Simulation summary

With PBEsol, we obtain for cubic perovskite YRh3B a volume of 14.3 Å³/atom. Experimentally, it has a volume of 14.44 Å³/atom (diffraction).